Calculated properties

| Formula | Symmetry | System | Functional | Remark | Result | experiment |
|---|---|---|---|---|---|---|
| triclinic In7RhSe20 (1-10) surface | P1 | - | r2SCAN+rVV10 | - | specific surface energy 0.16 J m-2 | - |
| Chevrel-phase Mo6Se8Y | - | - | DFT-r2SCAN | - | formation energy -0.84 eV per atom | - |
| rhombohedral Al4Zn | R-3m | - | DFT-r2SCAN | - | computed band gap Eg 0.00 eV | - |
| monoclinic Cs12GeHg11Sb12Se36 (001) surface | Cm | - | DFT-r2SCAN | - | specific surface energy 0.21 J m-2 | - |
| triclinic BiGe3Te6 (001) surface | P-1 | - | r2SCAN+rVV10 | - | specific surface energy 0.16 J m-2 | - |
| orthorhombic AlO6Y3 | Cmc21 | - | DFT-r2SCAN | - | ε∞ (r2SCAN) 3.68 | - |
| monoclinic C4Nb4Ti (31-2) surface | C2/m | - | DFT-r2SCAN | on (31−2), next to Nb | Ea(NH3(g) dissociative adsorption, r2SCAN) 0.08 eV; NH3 dissociation barrier relative to the adsorbed molecule at the r2SCAN level 1.04 eV; DFT-r2SCAN transition-state energy for bond cleavage in NH3 0.083 eV; E_ads(dissociated NH3, adjacent fragments, r2SCAN) -1.66 eV | - |
| monoclinic Ga4O8Si | C2/m | - | an optimally tuned hybrid with spin-orbit coupling | - | computed band gap Eg 5.79 eV | - |
| trigonal Ga2Mg2S3Te2 | P-3m1 | - | r2SCAN+rVV10 | - | cell volume per atom 23.9 Å^3/atom | - |
| tetragonal CrNbO4 | I41md | - | DFT-r2SCAN | - | formation energy -2.71 eV per atom | - |
| NaBa3N | P63/mmc | - | r2SCAN+rVV10 | - | formation energy -0.41 eV per atom | - |
| Co16Si15Bi | Fm-3m | - | DFT-r2SCAN | - | cell volume per atom 11.1 Å^3/atom | - |
| orthorhombic NbPtSi | Pnma | - | DFT-r2SCAN | - | magnetization M 0.00 μ_B/atom | - |
| orthorhombic Ga2Pd5Si | Pbam | - | DFT-r2SCAN | - | computed band gap Eg 0.00 eV | - |
| orthorhombic GaLaPd2 | Pna21 | - | DFT-r2SCAN | - | K0 103 GPa | - |
| monoclinic BPd5 | C2/m | - | DFT-r2SCAN | - | cell volume per atom 13.9 Å^3/atom | - |
| monoclinic As3NSn2Zn2 | C2 | interstitial Ni atom (Ni_i) | DFT-r2SCAN | - | Ni–host binding energy for a single guest atom -1.05 eV; relaxation volume Ω_rel of an interstitial nickel atom 11.1 Å3; difference in total cell magnetic moment (with minus without one interstitial Ni atom) 0.00 Bohr magnetons | - |
| cubic CuLi2Sn | F-43m | - | DFT-r2SCAN | - | magnetization M 0.00 μ_B/atom | - |
| C14 CdCu2 (10-10) surface | - | - | DFT-r2SCAN | - | energy of adsorption of H2O (r²SCAN meta-GGA) -0.47 eV; energy of adsorption of NH3 (r²SCAN meta-GGA) -0.84 eV; ΔEad(H2O) − ΔEad(NH3) from DFT with r²SCAN 0.373 eV | - |
| hexagonal Al3NZr5 | P63/mcm | - | DFT-r2SCAN | - | rigidity modulus 77 GPa; modulus of elasticity 190 GPa | - |
| tetragonal Nb3O10Sr4 | I4/mmm | - | r2SCAN, for its lowest face | - | surface formation energy per unit area 0.82 J m-2; workfunction ϕ 2.08 eV | - |
| rhombohedral InNaSe2 (10-11) surface | R-3m | - | r2SCAN+rVV10 | - | specific surface energy 0.53 J m-2 | - |
| thortveitite-type Cd2As2O7 | C2/m | - | HSE06 with spin-orbit coupling where it matters, at 300 K | - | conduction-band DOS effective mass from HSE06 0.32 mₑ | - |
| Fe21Al2B6 | Fm-3m | (111) surface | RPBE | - | adsorption energy of atomic nitrogen at the GGA-RPBE level -0.89 eV | - |
| tetragonal As16Cd3FeIn8Sn4 | I-4m2 | - | a learned potential, harmonic, on a structure that the potential relaxed and DFT didn't | - | lowest Γ-point optical phonon frequency from a machine-learned potential (negative if imaginary) 44 cm-1; maximum phonon frequency at Γ from a machine-learned interatomic potential (no NAC) 250 cm-1; lowest vibrational wavenumber among modes that double the unit cell (machine-learned force field, negative when imaginary) 32 cm-1; MLIP minimum phonon frequency ω_min (negative if imaginary, otherwise 0) 0 cm-1; phonon ω_max (MLIP) 253 cm-1; average vibrational frequency calculated with a machine-learned force field 151 cm-1 | - |
| cubic Au3Bi4La3 | I-43d | - | HSEsol | - | cell volume per atom 26.9 Å^3/atom | - |
| orthorhombic Ge2HoNi | Cmcm | - | DFT-r2SCAN | - | K0 113 GPa | - |
| reidite (ZrSiO4) | I41/a | - | DFT-HSE06 | - | computed band gap Eg 5.98 eV | ZrSiO4 (amorphous): band gap = 6.0 eV |
| AlBMo MAB phase | - | - | r2SCAN+rVV10 | - | cell volume per atom 11.5 Å^3/atom | volume = 11.61 Å³/atom (diffraction) |
| tetragonal AcBi2Hg | P4/nmm | - | DFT-PBEsol | - | formation energy -0.58 eV per atom | - |
| tetragonal C4TaTi4 | I4/m | - | DFT-r2SCAN | - | K0 227 GPa | - |
| rhombohedral Mg7Sr2 | R-3m | - | DFT-r2SCAN | - | formation energy -0.07 eV per atom | - |